First-principles data

[hybrid DFT (HSE06)] Ge2SeTe [P21/m], sheet, 1 layer: computed smallest direct gap = 0.987 eV
[DFT (PBEsol)] strontium cadmium antimonide (Sr2CdSb2) [Cmc21], (100) slab, film thickness 9.5 Å: computed smallest direct gap = 0.627 eV
[HISS] barium strontium chloride (Ba2SrCl6) [Immm], (110) slab, film thickness 8.2 Å: computed smallest direct gap = 7.152 eV
[HSE06+D3] cadmium iodide (CdI2) [R-3m], atomically thin sheet, 3-layer stack: computed smallest direct gap = 3.541 eV [experiment: CdI2 (P63mc): smallest direct gap = 3.8 eV (at an unstated temperature, by optical reflectivity, on a single crystal)]
[DFT (LDA)] Ti2GeO6 [P42/mnm], (001) surface, 17.6 Å film: computed smallest direct gap = 1.264 eV
[rev-vdW-DF2] ZnB2C8N8 [P-3m1]: computed smallest direct gap = 5.445 eV
[HSEsol] strontium platinum nickel oxide (Sr2PtNiO6) [R-3]: computed smallest direct gap = 0.877 eV
[HISS] Cd3Se2Te [Imm2], (010) surface, 19.8 Å film: computed smallest direct gap = 1.922 eV
[DFT (PBEsol)] cesium strontium zinc sulfide (Cs2SrZn2S4) [C2/m], (010) slab, film thickness 4.1 Å: computed smallest direct gap = 1.877 eV
[SCAN] Pb2SnSSe2 [Imm2]: computed smallest direct gap = 0.171 eV
[r²SCAN+SOC] cesium cadmium indium phosphide (CsCdInP2) [C2/m], (100) slab, film thickness 20.5 Å: computed smallest direct gap = 1.043 eV
[r²SCAN+D3(BJ)] HfTeHI [R3m], sheet, 1 layer: computed smallest direct gap = 2.252 eV
[hybrid DFT (HSE06)] Cs5H4Br [C2/m], (110) slab, film thickness 13.0 Å: computed smallest direct gap = 2.917 eV
[hybrid DFT (HSE06)] Pb2Sn2SeTe3 [C2/m], (010) slab, film thickness 11.1 Å: computed smallest direct gap = 0.393 eV
[HSE12] Ba2HgAsBi [Cmc21]: computed smallest direct gap = 0.296 eV
[MS-PBEl] scandium indium aluminum nitride (Sc2InAlN4) [P4mm]: computed smallest direct gap = 0.773 eV